Computed values

Formula & Symmetry & observed & Method & Result \\
\hline
Na2Tl2SiTe4 & Ibam & - & r2SCAN+rVV10 & ρ 5.09 g cm⁻³; cohesive energy 2.94 eV/atom \\
K$_{2}$PtBr$_{4}$ (potassium bromoplatinite) & #123 & - & r2SCAN+rVV10 & average electron effective mass 0.69 m₀ \\
Cu2 Mg1 Se4 Th1 & #164 & - & r2SCAN meta-GGA & magnetization M 0.00 μB/atom \\
WO$_{3}$ (tungstia) & #146 & - & r2SCAN meta-GGA & magnetization M 0.00 μB/atom \\
IrTe6I3 & R-3c & - & r2SCAN+D4 & magnetization M 0.00 μB/atom \\
Li2AgSb & F-43m & volume 17.83 Å³/atom (diffraction) & r2SCAN meta-GGA & V/N 18.1 Å³ per atom \\
Mg1 Mo3 N5 Zn1 & #156 & - & PBEsol, quasi-harmonic to first order & average linear thermal expansion coefficient at 300 K (PBEsol) 6.6 ppm/°C; DFT-PBEsol average linear TEC in the range 300–1000 K 8.1 ppm/°C; average Grüneisen parameter at 300 K (PBEsol) 1.73; (∂P/∂T)_V at 300 K from PBEsol 5.42 MPa/K \\
CdSnF4 & Aem2 & - & r2SCAN+rVV10 & magnetization M 0.00 μB/atom \\
Be2 C2 Mo1 & #194 & - & r2SCAN meta-GGA & enthalpy of formation -0.23 eV/atom \\
B2 Be4 C1 & #164 & - & r2SCAN meta-GGA & ρ 2.40 g cm⁻³; energy above the convex hull of competing phases 163 meV/atom; cohesive energy 5.03 eV/atom; Fermi-level density of states 0.04 per eV per atom \\
Au4 Hg1 Na1 & #216 & - & r2SCAN meta-GGA & magnetization M 0.00 μB/atom \\
Al11 Hf4 Si1 & #47 & - & r2SCAN+rVV10 & maximum plasma frequency over all directions 4.86 eV; difference between the maximum and minimum plasma frequencies 1.40 eV \\